First-principles data

- Gd₂LaNi₉ intermetallic in R3̄m, rhombohedral: PBE+U lattice parameter a 5.029 Å, c 24.45 Å
- MnPtTe2 in Pmma: PBEsol lattice parameter a 5.516 Å, b-axis lattice constant 4.130 Å, c 7.239 Å, calculated density 10.17 g/cm³, average nearest-neighbour interatomic distance 2.736 Å, shortest bond length from Mn to its first coordination sphere 2.723 Å
- Al₂PAs in R3m, rhombohedral, ε_biax = -1.2% in the (0001) plane: PBE lattice parameter a 3.924 Å, c 19.58 Å, calculated density 3.050 g/cm³, average nearest-neighbour interatomic distance 2.400 Å, shortest bond length from As to its first coordination sphere 2.435 Å, longest As–X distance (X = first-shell neighbor) 2.475 Å
- AgMnRhF₆ (silver manganese rhodium fluoride) in P4₂nm, tetragonal: PBE+U lattice parameter a 5.087 Å, c 10.08 Å
- CdZnGa₄O₈ (cadmium zinc gallium oxide) in F4̄3m, cubic: PBEsol lattice parameter a 8.503 Å, calculated density 6.317 g/cm³, average nearest-neighbour interatomic distance 2.005 Å, shortest bond length from Ga to its first coordination sphere 1.985 Å, longest Ga–X distance (X = first-shell neighbor) 2.031 Å
- HfNbSe₄ (hafnium niobium selenide) in P2/m, monoclinic, at a pressure of 2 GPa: r2SCAN+D3(BJ) lattice parameter a 6.018 Å, b-axis lattice constant 3.568 Å, c 6.208 Å, calculated density 7.317 g/cm³, average nearest-neighbour interatomic distance 2.606 Å, shortest bond length from Se to its first coordination sphere 2.598 Å
- rutile VO₂, ε_biax = +1.5% in the (110) plane: PBEsol lattice parameter a 4.562 Å, c 2.849 Å, calculated density 4.648 g/cm³, average nearest-neighbour interatomic distance 1.918 Å, shortest bond length from V to its first coordination sphere 1.912 Å, longest V–X distance (X = first-shell neighbor) 1.958 Å; vs measured: unstrained VO2 (C4 (rutile type), P42/mnm): density = 4.65 g/cm³; unstrained VO2 (rutile, P42/mnm): a = 4.53, c = 2.869 Å (high-temperature tetragonal phase)
- MnSiN₂ in Pna2₁, orthorhombic, ε_biax = +2.4% in the (001) plane: PBEsol lattice parameter a 5.285 Å, b-axis lattice constant 6.485 Å, c 4.986 Å, calculated density 4.316 g/cm³, average nearest-neighbour interatomic distance 1.833 Å, shortest bond length from Mn to its first coordination sphere 2.069 Å; vs measured: MnSiN2 (Pna21): a = 5.268, b = 6.513, c = 5.074 Å (293 K, powder XRD, on the paper's own axes); unstrained MnSiN2 (β-NaFeO2 type, Pna21): density = 4.22 g/cm³ (directly measured, not X-ray)
- SrTiO₃ (strontium titanium oxide) in Amm2, orthorhombic: PBEsol lattice parameter a 3.893 Å, b-axis lattice constant 5.513 Å, c 5.517 Å, calculated density 5.145 g/cm³, average nearest-neighbour interatomic distance 2.073 Å, shortest bond length from Ti to its first coordination sphere 1.906 Å; vs measured: SrTiO3 (Pm-3m): density = 5.13 g/cm³ (specific gravity)
- Al₂NP in R3m, rhombohedral, ε_biax = +0.75% in the (0001) plane: PBE lattice parameter a 3.509 Å, c 17.43 Å, calculated density 2.652 g/cm³, average nearest-neighbour interatomic distance 2.046 Å, shortest bond length from N to its first coordination sphere 1.913 Å, longest N–X distance (X = first-shell neighbor) 2.092 Å
- Si₂CSn in Pmm2, orthorhombic, at a pressure of 6 GPa: PBE lattice parameter a 3.181 Å, b-axis lattice constant 3.901 Å, c 5.403 Å, calculated density 4.628 g/cm³, average nearest-neighbour interatomic distance 2.079 Å, shortest bond length from C to its first coordination sphere 1.888 Å
- Ba₂ZrTiO₆ (barium zirconium titanium oxide) in Pmm2, orthorhombic: PBE lattice parameter a 4.139 Å, b-axis lattice constant 8.179 Å, c 4.215 Å, calculated density 5.932 g/cm³, average nearest-neighbour interatomic distance 2.152 Å
- W₃S₅Se in Cm, monoclinic: PBE+D3(BJ) lattice parameter a 5.502 Å, b-axis lattice constant 9.530 Å, c 6.389 Å, calculated density 8.180 g/cm³, average nearest-neighbour interatomic distance 2.420 Å, β (conventional cell) 106.6 degrees
- Fe₂PtPd intermetallic in I4/mmm, tetragonal: PBEsol lattice parameter a 3.789 Å, c 7.398 Å, calculated density 12.92 g/cm³, average nearest-neighbour interatomic distance 2.648 Å
- hexagonal WC, ε_biax = -1.5% in the (0001) plane: PBEsol lattice parameter a 2.858 Å, c 2.847 Å, calculated density 16.15 g/cm³, average nearest-neighbour interatomic distance 2.179 Å, shortest bond length from W to its first coordination sphere 2.179 Å, longest W–X distance (X = first-shell neighbor) 2.179 Å; vs measured: unstrained WC (P-6m2): density = 15.8 g/cm³ (297 K, approximate); unstrained WC (δ-WC, hexagonal, P-6m2): a = 2.906, c = 2.839 Å (298 K)
- Pb₂AlNbO₆ (lead aluminum niobium oxide) in Pmm2, orthorhombic, ε_biax = +0.75% in the (001) plane: LDA lattice parameter a 3.932 Å, b-axis lattice constant 7.796 Å, c 3.908 Å, calculated density 8.738 g/cm³, average nearest-neighbour interatomic distance 2.040 Å, shortest bond length from Al to its first coordination sphere 1.921 Å